DFT results

According to G0W0 from r2SCAN, CdCsSe3Y (Cmcm, orthorhombic) (on the r2SCAN+rVV10 structure) has a theoretical least direct gap of 3.74 eV. In experiments on it, the optical gap is 2.54 eV (for light along the 11.1 Å axis, at an unstated temperature, by optical absorption, on a single crystal).
At the PBE+D3 level, yttrium iron garnet (Fe5O12Y3) shows a theoretical least direct gap of 0.73 eV. In the lab, it shows a band gap of 3.0 eV.
At the evGW0 level, wolframite-type MgO4W (P2/c, monoclinic) (on the r2SCAN structure) shows a theoretical least direct gap of 5.72 eV. In experiments on MgO4W (P2/c), the band gap is 4.06 eV (wolframite, monoclinic).
At the B3LYP level, orthorhombic K3S4Sb shows a theoretical least direct gap of 3.55 eV.
At the r2SCAN level, InO4V (Cmcm, orthorhombic) shows a theoretical least direct gap of 3.55 eV.
At the PBEsol level, alpha-quartz GeO2 (P3121) shows a theoretical least direct gap of 3.44 eV. Experimentally, it has a band gap of 6.6 eV (hexagonal, quartz type).
According to BLYP, TlTaS3 (Pnma) has a theoretical least direct gap of 0.97 eV. When it is measured, the band gap is 0.78 eV (chain structure of edge-sharing double octahedra, powder, optical measurement).
According to G0W0 from PBE, P2S8Zn3 (P-4n2, tetragonal) (on the r2SCAN structure) has a theoretical least direct gap of 3.90 eV. When it is measured, the band gap is 3.12 eV (optical).
At the B3LYP level, FeSi-type OsSi (P213) shows a theoretical least direct gap of 1.52 eV. In the lab, it shows a band gap of 0.34 eV (cubic FeSi type, 300 K).
According to PBE0, K2S5Sn2 (C2/c, monoclinic) has a theoretical least direct gap of 3.34 eV.
According to HLE17, 1:2 ordered perovskite Ba3MgO9Ta2 (on the r2SCAN structure) has a theoretical least direct gap of 3.76 eV.
At the HSEsol level, chalcopyrite As2CdGe shows a theoretical least direct gap of 0.54 eV. In the lab, it shows a band gap of 0.57 eV.
At the HSE06 level, CdGe2Na2Se6 (Cc, monoclinic) shows a theoretical least direct gap of 2.47 eV.
At the HISS level, HoCoO3 (Pnma) (on the r2SCAN+U structure) (remark: 4f levels left out) shows a theoretical least direct gap of 4.18 eV.
According to RPBE, α-NaO3V has a theoretical least direct gap of 3.25 eV. In experiments on it, the band gap is 3.1 eV (powder, 295 K, diffuse reflectance).
At the r2SCANh level, CsYTe3O8 (R-3) shows a theoretical least direct gap of 4.66 eV.